{"formula": "ordered SnS0.25Se0.75", "sg": "Pm", "case": "under 6 GPa pressure", "expt.": "SnS0.25Se0.75 (alloy, Pnma) at ambient pressure: band gap 0.99 eV (77 K)", "xc": "rev-vdW-DF2", "remark": "doubtful: the gap is so narrow that the bands may be crossed or inverted", "calculated band-gap energy [eV]": 0.09}
{"formula": "Pd3Nb2Se8", "sg": "Pbam", "case": "-3.6% uniaxial strain along [100], other dimensions held", "xc": "DFT (PBEsol)", "calculated band-gap energy [eV]": 0.40}
{"formula": "ordered SnS0.5Se1.5", "sg": "P3m1", "case": "biaxial ε∥ = -0.75%, (0001) plane", "xc": "HSE06@PBE", "calculated lowest direct band-gap energy E_dir [eV]": 1.527}
{"formula": "MnInGaO4", "sg": "R3m", "case": "on the lattice of CuInGaO4", "xc": "DFT (PBE)", "mean NN distance [Å]": 1.983, "average of the 5 shortest interatomic distances from the Mn site [Å]": 2.092}
{"formula": "GeC7", "sg": "P-43m", "case": "biaxial ε∥ = +0.5%, (001) plane", "xc": "r2SCAN meta-GGA", "directionally averaged hole effective mass (harmonic mean) [m_e]": 0.328, "E_strain [meV/atom]": 0.884, "average in-plane normal stress (+ tensile, − compressive) [GPa]": 3.942}
{"formula": "Ni-Fe compound NiFe", "sg": "Pm-3m", "expt.": "NiFe (P4/mmm): volume 11.49 Å³/atom (diffraction)", "xc": "PET-OMat-S (machine-learned potential)", "average volume per atom [Å³/atom]": 11.4}
{"formula": "Fe5Cu4Pt", "sg": "P4/mmm", "xc": "PET-OMat-S (machine-learned potential)", "softest optical mode frequency at q = 0 (negative if unstable) [cm^-1]": 52.52}
{"formula": "KBBF (KBe2BO3F2)", "sg": "R32", "expt.": "volume 11.78 Å³/atom (diffraction)", "xc": "PET-MAD-S 1.6 (machine-learned potential)", "average volume per atom [Å³/atom]": 11.7}